At the HSE06 level, Li$_2$Mg(CO$_3$)$_2$ in C2/m, #12 shows a theoretical electronic band gap of 6.7 eV.
At the r2SCAN+rVV10 level, HfBr$_4$ in P2/c, #13 shows a theoretical electronic band gap of 3.4 eV.
At the r2SCAN level, Na$_7$AsTe$_2$ in I4/mmm, #139 shows a formation energy of -0.9 eV atom⁻¹.
At the HSE06 level, Lu2TaO5(OH) in Pc shows a theoretical lowest direct bandgap of 5.99 eV and a ρ of 9.03 g/cm^3.
At the r2SCAN level, Nb$_3$Co$_5$Ga in P6$_3$/mcm, #193 shows a cell volume per atom of 13 Å^3/atom.
According to r2SCAN+rVV10, Na2LaGdTe4 in P2/m has a ρ of 5.38 g/cm^3, a signed distance to the hull of all other phases (positive above) of 5 meV atom⁻¹ and a cohesive energy of 4.19 eV atom⁻¹.
At the HSE06 level, beta-NaFeO$_2$ shows a largest local moment of 3.74 μB, a spontaneous magnetization of 0.00 T and a FM stabilisation energy against the most favourable competing order of -282 meV per magnetic atom. In experiments on it, the ordered moment is 4.2 μB (β, for Fe, 290 K). In experiments on NaFeO2 (R-3m), the saturation moment per atom is 1.25 μB (in a saturating field, pulsed-field magnetization to 25 T).
At the HSE06 level, MoTe$_3$ in Imm2, #44 shows a theoretical electronic band gap of 0.0 eV.
At the r2SCAN level, LaTiOsO$_6$ in C2/m, #12 shows a cell volume per atom of 13 Å^3/atom.
According to PBEsol+DMFT at 600 K with a fixed double counting, paramagnetic, SrCo2H6 in Pmma (double counting: fixed, kelvin: 600) has a DMFT spectral gap in the paramagnetic state of 0.0 eV, a mass renormalisation factor within DMFT of 2.2, a γ per formula unit (DMFT) of 37.9 mJ/(mol K²), a largest persistent on-site moment along one axis in the paramagnetic DMFT solution of 0.6 μB and a largest equal-time local moment ⟨m_z²⟩^(1/2) from dynamical mean-field theory (DMFT) of 1.47 μB.
According to r2SCAN+rVV10, AgAlO2 in Pna21 has a ρ of 5.51 g/cm^3, a signed distance to the hull of all other phases (positive above) of 103 meV atom⁻¹ and a cohesive energy of 5.27 eV atom⁻¹.
According to r2SCAN+rVV10, CmAsTe in I4/mmm, #139 has a formation energy of -1.2 eV atom⁻¹.
At the r2SCAN level, AgF$_2$ in I4$_1$/a, #88 shows a largest local moment of 0.52 μB, a spontaneous magnetization of 0.00 T and a FM stabilisation energy against the most favourable competing order of -13 meV per magnetic atom. In the lab, AgF2 (Pbca) shows an ordered moment of 0.7 μB (powder, for Ag, neutron diffraction).
According to r2SCAN, KBeNbO4 in P63 has a net magnetic moment μ of 0.0 μB/atom.
According to r2SCANh, LiCuGa2Se4 in I-4 has a theoretical electronic band gap of 2.1 eV.
According to r2SCAN, CeHfNi$_8$B$_2$ in P6/mmm, #191 has a ρ of 9.47 g/cm^3, a signed distance to the hull of all other phases (positive above) of 15 meV atom⁻¹, a cohesive energy of 5.44 eV atom⁻¹ and a density of states at the Fermi energy of 0.70 per eV per atom.
According to r2SCAN+rVV10, Cs$_3$SnF$_5$ in Pc, #7 has a theoretical lowest direct bandgap of 4.52 eV.
According to r2SCAN+rVV10, CsAu(OH)$_4$ in Amm2, #38 has a formation energy of -1.1 eV atom⁻¹.
According to r2SCAN+U, Fe$_7$O$_8$ in Immm, #71 has a cell volume per atom of 11 Å^3/atom.
According to r2SCAN, SrPtGe in P213 has a cell volume per atom of 24 Å^3/atom.
At the r2SCAN level, CrRe$_2$O$_6$ in P4$_2$/mnm, #136 shows a largest local moment of 2.23 μB, a spontaneous magnetization of 0.00 T, an unsigned degree of spin polarisation at E$_F$ of 0.0 % and a FM stabilisation energy against the most favourable competing order of -59.6 meV per magnetic atom.
At the r2SCAN+U level, NaNiFeF$_7$ in C2/c, #15 shows a cell volume per atom of 13 Å^3/atom.
According to PBE, Cs2KEuF6 in Fm-3m has a ρ of 4.16 g/cm^3, a signed distance to the hull of all other phases (positive above) of -16 meV atom⁻¹, a cohesive energy of 4.24 eV atom⁻¹ and a density of states at the Fermi energy of 1.47 per eV per atom.
At the PBE level, CrMn$_3$P$_4$ in Pm, #6 shows a cell volume per atom of 12 Å^3/atom.
At the r2SCAN level, MoFeP in Pnma, #62 (no spin) shows a bulk modulus B of 291 GPa.
At the r2SCAN+rVV10 level, wurtz-kesterite Ag$_2$FeSiS$_4$ shows a largest local moment of 3.24 μB, a spontaneous magnetization of 0.00 T and a FM stabilisation energy against the most favourable competing order of -6 meV per magnetic atom.
According to HSE06, LiCaP7 in P213 has a net magnetic moment μ of 0.0 μB/atom.
At the r2SCAN level, Rb$_2$Zn(CO$_3$)$_2$ in R$\bar{3}$m, #166 shows a formation energy of -1.7 eV atom⁻¹.
At the HSEsol level, TlF in Fm-3m shows a cell volume per atom of 21 Å^3/atom. Experiment gives TlF (Pma2) a volume of 20.52 Å³/atom (diffraction).
According to PBE, GdNi in Pm$\bar{3}$m, #221 has a formation energy of -0.3 eV atom⁻¹. In the lab, GdNi (Cmcm) shows a formation enthalpy of -60 kJ/mol (298 K, high temperature calorimetry).
According to r2SCAN+U, MnCl$_2$ in P$\bar{3}$m1, #164 has a theoretical lowest direct bandgap of 4.32 eV.
According to r2SCAN, HfTiO4 in P21 has a net magnetic moment μ of 0.0 μB/atom.